Simulation summary

compound; space group; system; method; remark; electronic permittivity; experiment
scheelite-type BaWO4; I41/a, No. 88; r2SCAN-D4 optimized structure; r2SCAN; -; 3.29; -
BaMgF4; Cmc21, No. 36; -; r2SCANh; -; 2.18; -
stibiocolumbite (NbSbO4); -; -; revPBE+D3; -; 6.24; -
Li2B4O7; I41cd, No. 110; -; PBE0; -; 2.41; -
alpha-GeSe; Pnma; -; B3LYP; it relaxed far from the starting structure; 7.08; -
AlSb; -; after r2SCAN+rVV10 structural relaxation; r2SCAN+rVV10 with independent particles and G0W0's gap; -; 9.60; electronic permittivity 10.24 (cubic)
sillenite-type Bi12GeO20; -; -; LDA; -; 6.54; -
barite-type SrSO4; -; structure relaxed at the r²SCAN level; r2SCAN with independent particles and G0W0's gap; -; 2.57; -
rutile MgF2; P42/mnm; -; revPBE+D3; -; 1.99; electronic permittivity 1.9 (rutile)
cubic Ba2YTaO6; -; -; r2SCAN0; -; 3.87; -
CsCl-type CsBr; -; -; r2SCAN; -; 2.86; electronic permittivity 2.83
Si; -; -; HSE06; -; 11.2; electronic permittivity 12
langasite-type Sr3Ga3TaSi2O14; -; -; revPBE; -; 3.40; -
α′-NaV2O5; -; structure from r2SCAN with a Hubbard U correction; r2SCAN+U with independent particles and r2SCAN+U's gap; -; 7.53; electronic permittivity 4.9 (single crystal, along a, 300 K, oscillator fit to infrared reflectivity)
triclinic Ag2Mo2O7; -; -; PBE; it relaxed far from the starting structure; 5.85; -
α-CsCl; -; -; HSE06+D3; -; 2.76; electronic permittivity 2.63 (290 K)